Q: What does DFT-r2SCAN give for Bi₂Ga₆Ir₄Rh₄Ba (#123)?
A: The net moment is 0.0 μB/atom.

Task: estimate the r2SCAN+DMFT at 600 K result for V₂SiO₄ (#227) (double counting: following, kelvin: 600).
Answer: magnetic ions' share of the states at the poorer edge of the gap by DMFT, taken as 0 if there is no gap or a wide band sets it 90 %

Q: What does DFT-r2SCAN give for Hg₂Zr₂Hf₃C₂N₂ (#166)?
A: The energy of formation is -1.2 eV/atom.

Q: What does r2SCAN+rVV10 give for Ba₄Li₃CsAs₃ (#187) (remark: the magnetic order is undecided)?
A: The net moment is 0.2 μB/atom.

Task: estimate the DFT-PBEsol result for a (10-11)-oriented surface of TaCuO₃ (#167).
Answer: surface energy 0.8 J/m2

Q: What does r2SCAN+rVV10 give for SnCaSr (#62)?
A: The shear modulus is 22 GPa and the Young's modulus is 54 GPa.

Task: estimate the DFT-PBEsol result for a (001)-oriented surface of BiZrTh (#139).
Answer: work function 2.8 eV

Q: What does DFT-HSE06 give for LuKO₂ (#194)?
A: The calculated least direct gap is 5.51 eV.

Q: What does r2SCAN+rVV10 give for Bi₂LaCa₂OSe₅ (#156)?
A: The calculated band gap is 0.0 eV.

Q: What does DFT-PBEsol give for Ta5Te4 (I4/m)?
A: The bulk modulus is 100 GPa.

Task: estimate the DFT-r2SCAN result for CeHf2N4 (Pnma).
Answer: bulk modulus 201 GPa

Q: What does DFT-r2SCAN give for CdCaRb₂F₆ (#124)?
A: The net moment is 0.0 μB/atom.

Task: estimate the DFT-r2SCAN result for hexagonal lithium cadmium borate.
Answer: volume 11 Å³/atom
In the lab, it shows a volume of 10.83 Å³/atom (diffraction).

Task: estimate the DFT-r2SCAN result for Mg₂Gd₂CaSi₃O₁₂ (#142).
Answer: shear modulus 90 GPa and Young's modulus 227 GPa

Q: What does DFT-r2SCAN give for Ga₃₃O₄₇ (#6)?
A: The density is 5.82 g/cm³ and the energy above competing phases is 28 meV/atom.

Q: What does DFT-r2SCAN give for V₅O₉ (#2)?
A: The largest atomic moment is 1.28 μB, the magnetisation is 0.54 T, the size of the spin polarisation at Fermi level is 100 % and the lead of parallel spins over the best other order is 5 meV per magnetic atom.